Simulation summary

We ran PBEsol on Cd3BeS2Se2 (Cmm2) (remark: doubtful) and found that its harmonic mean of the directional hole effective masses is 0.915 mₑ.

When LaScAl2O6 (R32, rhombohedral) is calculated with AM05, the harmonic mean of the directional hole effective masses is 0.975 mₑ.

When TiSn3S8 (R-3m, rhombohedral) (uniaxial strain ∥ [11-20]: +1%) is calculated with PBEsol, the strain energy is 0.295 meV/atom and the applied uniaxial stress (σ > 0 for tension) is 0.594 GPa.

When TaInO2 (P-6m2, hexagonal) is calculated with PW91, the lowest q = 0 optical phonon frequency ν_opt (minus sign if imaginary) is 35.99 1/cm.

We ran TASK on ZnSiN2 (R3m, rhombohedral) and found that its average electron effective mass is 0.26 mₑ.

When 2H-CuGaO2 (P63/mmc, hexagonal) ((0001) biaxial strain, ε_∥ = +3%, ε_⊥ = 0) is calculated with PBE, the average electron effective mass is 0.44 mₑ.

When ordered Ta0.5Nb0.5As (R-3m, rhombohedral) is calculated with PET-OMAD-S (machine-learned potential), the cell volume per atom is 17.8 Å³/atom.

When NaSnP (P63mc, hexagonal) is calculated with PET-MAD-S 1.6 (machine-learned potential), the bulk modulus is 37 GPa.

We ran rev-vdW-DF2 on TiO2 (C2/c, monoclinic) and found that its theoretical minimum direct energy gap is 3.550 eV. Experiment gives TiO2 (anatase, I41/amd) a smallest direct gap of 3.98 eV (experiment quoted from earlier work).

We ran PBE on AgSbO3 (R-3) (on the lattice of KSbO3) and found that its elastic stiffness c11 is 111.3 GPa, its elastic stiffness c12 is 25.86 GPa, its elastic stiffness c13 is -33.28 GPa, its elastic stiffness c33 is -27.77 GPa and its elastic stiffness c44 is -9.42 GPa.

When Nb2TiVO8 (Cm) (+1.5% uniaxial strain along [010]) is calculated with PBEsol, the cell volume per atom is 12.6 Å³/atom.

We ran HSE06@PBE on Li2ZrWO6 (R3, rhombohedral) ((0001)-plane biaxial strain: -1.5%) and found that its theoretical minimum direct energy gap is 5.024 eV.